Computed values

Compound & Symmetry & System & measured & Theory & Remark & Result \\
\hline
BaPbZr2O6 & Pmm2, #25 & - & - & r²SCAN & - & calculated smallest direct gap 4.137 eV \\
V2MnCoBi2 & R3m & - & - & r²SCAN & - & polycrystalline shear modulus in the Voigt-Reuss-Hill approximation 36.71 GPa; Young's modulus (Voigt–Reuss–Hill average) 101.6 GPa; elastic modulus C11 190.1 GPa; elastic modulus C12 117.4 GPa; elastic modulus C13 124.6 GPa \\
LuYZrTa & Pmm2, #25 & - & - & GGA-PBEsol & - & formation enthalpy 0.2 eV per atom \\
TiMoS4 & P-6m2, #187 & +3% biaxial strain in the (0001) plane & - & r2SCAN+D3(BJ) & - & lattice strain perpendicular to the (0001) planes -1.094 % \\
Y2O3 & Pbcn & - & - & LAK & - & electron effective mass m* 1.21 m_e \\
ordered Sc0.5Al0.5BN2 & Pm, #6 & - & - & PET-OMat-S (machine-learned potential) & - & softest optical mode frequency at q = 0 (negative if unstable) 81.75 cm-1 \\
Sc3Co5B2 & P4/mbm, #127 & - & - & GGA-PBE & - & lattice parameter a 8.961 angstrom; c-axis lattice parameter 2.994 angstrom \\
NaCl-type AlSb & - & - & AlSb (F-43m): highest zone-centre phonon 319 cm⁻¹ (infrared reststrahlen reflectivity) & GGA-PBEsol & without LO-TO splitting & highest Γ-point phonon frequency 181 cm-1 \\
GePb3 & P-4m2, #115 & at 1 GPa & - & SCAN & - & density of states within about 0.2 eV of the Fermi energy 0.266 states/eV per atom \\
ordered ZnS0.25Se0.25Te0.5 & Pm, #6 & - & - & PBE+D3(BJ) & - & formation enthalpy -0.5 eV per atom \\
ordered Cd0.5Hg0.5S0.5Se0.5 & R3m, #160 & at 2 GPa & - & GGA-PBEsol & - & volume strain εV -3.236 % \\
cubic CsSnBr3 & Pm-3m, #221 & - & - & r²SCAN & - & bulk modulus B0 22 GPa \\
Ba2PCl & R-3m, #166 & +1.6% uniaxial strain along [11-20] & - & GGA-PBEsol & doubtful & low-frequency dielectric constant 17 \\
Ti3Co3Ge2Si & P-6 & +1.2% uniaxial strain along [1-100] & - & r²SCAN & - & lattice parameter a 6.108 angstrom; c-axis lattice parameter 3.732 angstrom; D_calc 6.850 g/cm^3; nearest-neighbor distance averaged over all atoms 2.408 angstrom; minimum distance from Si to its nearest neighbors 2.297 angstrom; maximum first-shell bond length around silicon 2.573 angstrom \\
wurtzite MgTe & - & +2% biaxial strain in the (0001) plane, other dimensions held & - & GGA-PBEsol & - & strain energy 7.077 meV atom⁻¹; average in-plane normal stress (+ tensile, − compressive) 1.579 GPa \\
Li7BiO6 & R3 & - & - & PBE0@PBE & - & calculated smallest direct gap 4.556 eV \\
VSnS4 & P2/m, #10 & +3% biaxial strain in the (100) plane & - & DFT-LDA & - & density of states within about 0.2 eV of the Fermi energy 0.522 states/eV per atom; spin polarization near the Fermi level 46.13 %; highest spin magnetic moment among all atomic sites 0.898 Bohr magnetons \\
ordered LiTa0.5Nb0.5O3 & C2, #5 & - & - & SevenNet-0 (machine-learned potential) & - & atomic volume 12 Å^3/atom \\
Ge2As2Te5 & P-3m1, #164 & +2.4% biaxial strain in the (0001) plane & - & DFT-LDA & - & calculated band-gap energy 0.1 eV \\
stannite-type Cu2CdSnTe4 & - & at 1.5 GPa & - & GGA-PBEsol & - & volume strain εV -2.709 % \\
HfSiC2 & P3m1 & +1% uniaxial strain along [0001] & - & GGA-PBEsol & - & average Poisson strain -0.330 % \\
Li2Be2AsSb & P-6m2 & - & - & GGA-PBEsol & - & softest optical mode frequency at q = 0 (negative if unstable) -121.6 cm-1; average high-frequency dielectric constant 13.93; direction-averaged n(0) 3.732 \\
CsW3O9 & P6/mmm & at 5 GPa & - & GGA-PBEsol & - & density of states within about 0.4 eV of the Fermi energy 0.117 states/eV per atom \\
TiSiO4 & Pmc2_1, #26 & - & - & MACE-MPA-0 (machine-learned potential) & - & softest optical mode frequency at q = 0 (negative if unstable) -41.67 cm-1 \\
ordered Si0.5Ge0.5OS & Cmmm, #65 & - & - & MACE-MPA-0 (machine-learned potential) & - & bulk modulus B0 92 GPa \\
CdHfO3 & Cm, #8 & - & - & GGA-PBEsol & - & calculated smallest direct gap 2.214 eV \\
FeB-type TiSi & - & +1.6% biaxial strain in the (010) plane & - & GGA-PBEsol & - & atomic volume 15 Å^3/atom \\
MgSiO3 & Cm & +1.5% biaxial strain in the (100) plane & - & rigid-ion Morse (force field) & - & strain energy 2.255 meV atom⁻¹; average in-plane normal stress (+ tensile, − compressive) 2.357 GPa \\
ordered CsPbCl1.5I1.5 & P-4m2, #115 & at 3 GPa & - & PET-MAD-S 1.6 (machine-learned potential) & - & atomic volume 39 Å^3/atom \\
Al2B3N5 & C2, #5 & +1.5% biaxial strain in the (001) plane & - & GGA-PBEsol & - & atomic volume 8 Å^3/atom \\
PtS2 & P-3m1, #164 & +2% uniaxial strain along [1-100] & unstrained PtS2 (P-3m1): volume 18.26 Å³/atom (diffraction) & optB88-vdW & - & atomic volume 19 Å^3/atom \\
Sr2MnReO6 & Fm-3m, #225 & - & - & GGA-PBEsol & doubtful & atomic volume 12 Å^3/atom \\